When CuAl2-type Ta2Ni (I4/mcm) is calculated with PBEsol, the volume per atom is 15.2 Å³ per atom. As measured, it has a volume of 15.69 Å³/atom (diffraction). We ran vdW-DF on cubic NiSi2 (Fm-3m, no. 225) ([001] axis strained uniaxially by -0.75%) and found that its volume per atom is 14.3 Å³ per atom. When unstrained NiSi2 (Fm-3m) is measured, the volume is 13.17 Å³/atom (diffraction). We ran RPBE on fluorite-type NbH2 (Fm-3m, no. 225) ([001] axis strained uniaxially by -1.2%) and found that its N(E) within ~0.2 eV of E_F is 0.325 states/eV per atom, its average Fermi velocity is 5.491 10⁵ m/s, its directionally averaged bare plasma frequency is 6.053 eV, its free-carrier plasma energy in the ab plane is 6.114 eV, its c-axis Drude plasma frequency is 5.928 eV and its direction-averaged ρλ is 7.959 10⁻¹⁶ Ω m². When hcp Lu is calculated with WC, the N(E) within ~0.2 eV of E_F is 1.634 states/eV per atom and the average Fermi velocity is 3.053 10⁵ m/s.